{"formula": "tetragonal AgCeCuGe2", "sg": "#119", "case": "(001)-plane biaxial strain: +1%", "xc": "GGA-PBEsol", "total magnetic moment per atom [μB per atom]": 0.15}
{"formula": "Fe2Pt3Ni3", "sg": "Pmm2", "case": "+1.6% biaxial strain in the (001) plane", "xc": "GGA-PBE", "total magnetic moment per atom [μB per atom]": 1.17}
{"formula": "rhombohedral FeNi4Ru3", "sg": "#166", "case": "under an applied pressure of 2.5 GPa", "xc": "LAK", "total magnetic moment per atom [μB per atom]": 1.05}
{"formula": "CdCl2-type Cl2Co", "sg": "#166", "xc": "HSE", "total magnetic moment per atom [μB per atom]": 1.00}
{"formula": "monoclinic CoFe3Pd3", "sg": "#8", "xc": "DFT-LDA", "total magnetic moment per atom [μB per atom]": 1.58}
{"formula": "cubic NdTe", "sg": "#225", "xc": "LDA (VWN)", "total magnetic moment per atom [μB per atom]": 1.90}
{"formula": "FeNi2TeO6", "sg": "R3", "xc": "HSE", "remark": "not the ground state", "total magnetic moment per atom [μB per atom]": 0.80}
{"formula": "rocksalt MnS", "sg": "#225", "case": "lattice fixed to that of CdS", "xc": "GGA-PBEsol", "total magnetic moment per atom [μB per atom]": 2.45}
{"formula": "tetragonal CuF", "sg": "#139", "xc": "AM05", "total magnetic moment per atom [μB per atom]": 0.00}
{"formula": "tetragonal ErNbO4", "sg": "#119", "case": "(001)-plane biaxial strain: +2%", "xc": "GGA-PBEsol", "total magnetic moment per atom [μB per atom]": 0.50}
{"formula": "FePt", "sg": "P-6m2", "case": "at 8 GPa", "xc": "GGA-PBEsol", "total magnetic moment per atom [μB per atom]": 1.52, "experimental value": "FePt (P4/mmm) at ambient pressure: net moment 1.7 μB/atom"}
{"formula": "CaNiIn4", "sg": "Cmcm", "xc": "GGA-PBE", "total magnetic moment per atom [μB per atom]": 0.00}
{"formula": "Na3LiV2O7", "sg": "C2221", "xc": "PBE+U", "total magnetic moment per atom [μB per atom]": 0.00}
{"formula": "tetragonal CeRu2Si2", "sg": "#139", "xc": "GGA-PBE", "total magnetic moment per atom [μB per atom]": 0.09}
{"formula": "K2AgFeF6", "sg": "Fm-3m", "case": "+2% uniaxial strain along [111], other dimensions held", "xc": "PBE+U", "remark": "not the ground state", "total magnetic moment per atom [μB per atom]": 0.50}
{"formula": "orthorhombic MnRb2Te2", "sg": "#72", "case": "under an applied pressure of 8 GPa", "xc": "GGA-PBEsol", "total magnetic moment per atom [μB per atom]": 1.00}
{"formula": "monoclinic CoCuLi4O4", "sg": "#10", "xc": "r²SCAN+rVV10", "total magnetic moment per atom [μB per atom]": 0.33}
{"formula": "orthorhombic Co5FePt6", "sg": "#65", "case": "(001)-plane biaxial strain: +3%, cell clamped out of plane", "xc": "GGA-PBE", "total magnetic moment per atom [μB per atom]": 1.24}
{"formula": "cubic Laves phase Co2Sc", "xc": "GGA-PBE", "total magnetic moment per atom [μB per atom]": 0.60}
{"formula": "rhombohedral NiO9P3Rb", "sg": "#146", "case": "lattice fixed to that of KNiP3O9", "xc": "GGA-PBE", "total magnetic moment per atom [μB per atom]": 0.14}
{"formula": "cubic BaO3Ru", "case": "under an applied pressure of 2 GPa", "xc": "HSEsol", "remark": "doubtful", "total magnetic moment per atom [μB per atom]": 0.40, "experimental value": "BaO3Ru (3C cubic perovskite, Pm-3m) at ambient pressure: saturation moment per atom 0.16 μB"}
{"formula": "trigonal Si2Ti2Y", "sg": "#164", "xc": "GGA-PBE", "total magnetic moment per atom [μB per atom]": 0.36}
{"formula": "cubic AlMn", "sg": "#221", "case": "+4.5% shear deformation between [110] and [001]", "xc": "GGA-PBEsol", "total magnetic moment per atom [μB per atom]": 0.93}
{"formula": "cubic ErPbZn", "sg": "#216", "xc": "LAK", "remark": "not the ground state", "total magnetic moment per atom [μB per atom]": 0.91}